Simulation summary

crystal, symmetry, system, measured, functional, remark, result
Nd4InSbS9, P43212, on the r2SCAN structure, -, r2SCAN0, 4f levels left out, computed minimum direct band gap 4.07 eV
orthorhombic barium samarium zinc oxide (BaSm2ZnO5), #62, -, "static permittivity 18.5 (ceramic, microwave frequency (GHz))", B3LYP, -, total (electronic + ionic) dielectric constant 26
hexagonal lithium barium tantalum oxide (LiBa4Ta3O12), #186, -, -, r²SCAN, -, optical permittivity ε_opt 4.33
CsCl-type TmCd, -, -, -, LAK, -, ΔHf -0.3 eV/atom
rock-salt LiBr, #225, -, volume 20.81 Å³/atom (diffraction), GGA-PBE, -, average volume per atom 21 Å^3/atom
T′-phase Nd2CuO4, -, -, -, HSEsol, -, highest zone-centre mode frequency (LO/TO splitting included) 627 1/cm
hexagonal CdS, -, -, "zone-centre TO phonon 235 cm⁻¹ (wurtzite, E1, bulk, Raman spectroscopy)", GGA-PBEsol, the highest polar mode's, Γ-point TO mode frequency 237 1/cm
spinel Ni3S4, -, -, formation enthalpy -301.2 kJ/mol (298 K), HSE06+D3, D3 may have made this false, ΔHf -0.5 eV/atom
Ti3GeC2 MAX phase, -, -, -, vdW-DF2, -, elastic constant C33 276 GPa; elastic constant C44 101 GPa; elastic constant C66 112 GPa
cubic ZrC, -, -, Debye temperature 587 K (diffraction), HSE, -, Debye temperature TD 733 K
parascandolaite (KMgF3), -, -, -, DFT-LDA, -, ΔHf -3.5 eV/atom
corundum (Al2O3), -, -, "static permittivity 9 (substrate ceramic, at 1 MHz)", GGA-PBE, -, total (electronic + ionic) dielectric constant 11